Task: estimate the PBE result for rhombohedral K₂Sn₂O₃ in R-3m.
Answer: volume per atom 22.5 Å³ per atom
Experimentally, it has a volume of 21.28 Å³/atom (diffraction).

Q: What does SevenNet-l3i5 (machine-learned potential) give for cubic thallium cerium fluoride (Tl₃CeF₆) in Fm-3m (at 1.5 GPa)?
A: The volume per atom is 22.7 Å³ per atom.

Q: What does r2SCAN give for CsKMgSe2 in P-4m2?
A: The volume per atom is 34.3 Å³ per atom.

Q: What does PET-OMat-S (machine-learned potential) give for rhombohedral TiNb intermetallic in R-3m (at 10 GPa)?
A: The volume per atom is 16.9 Å³ per atom.

Q: What does PBE give for tetragonal zirconium tungsten telluride (ZrWTe₈) in P422?
A: The volume per atom is 31.3 Å³ per atom.

Q: What does PBE give for PtPd2Ni3Si3 in Pm?
A: The volume per atom is 13.2 Å³ per atom.

Q: What does PET-OMat-S (machine-learned potential) give for orthorhombic CoNiAl₂ intermetallic in Cmmm?
A: The volume per atom is 11.8 Å³ per atom.

Q: What does PBE give for Pb6O in P-31c (-3% biaxial strain in the (0001) plane)?
A: The volume per atom is 28.4 Å³ per atom.

Task: estimate the MEAM (force field) result for orthorhombic PtCu intermetallic in Cmmm (remark: doubtful: it relaxed to a cell whose proportions differ from the given one's by over 8%).
Answer: volume per atom 13.8 Å³ per atom

Task: estimate the PET-OMAD-S (machine-learned potential) result for tetragonal Ta₃W₂Pt₅ intermetallic in P4/mmm.
Answer: volume per atom 15.5 Å³ per atom

Task: estimate the PET-OMat-S (machine-learned potential) result for orthorhombic indium aluminum antimonide (In₂AlSb₃) in Imm2.
Answer: volume per atom 34.2 Å³ per atom

Q: What does SevenNet-0 (machine-learned potential) give for orthorhombic hafnium vanadium titanium oxide (HfVTi₂O₈) in Cmmm (-0.8% uniaxial strain along [100])?
A: The volume per atom is 11.1 Å³ per atom.

Q: What does PBE give for rhombohedral Sb in R-3m (+3.6% biaxial strain in the (0001) plane)?
A: The volume per atom is 32.9 Å³ per atom.
Experiment gives unstrained Sb (R-3m) a volume of 30.20 Å³/atom (diffraction).

Task: estimate the r2SCAN+D4 result for cubic lithium bismuth oxide (Li₅BiO) in F-43m (at 4 GPa).
Answer: volume per atom 15.3 Å³ per atom

Q: What does PBE give for orthorhombic lanthanum tantalum selenide (LaTaSe₄) in Cmc2₁ (at 0.5 GPa)?
A: The volume per atom is 26.5 Å³ per atom.

Task: estimate the rVV10 result for Ge2As2Te5 in P-3m1 (+1.2% biaxial strain in the (0001) plane).
Answer: volume per atom 29.4 Å³ per atom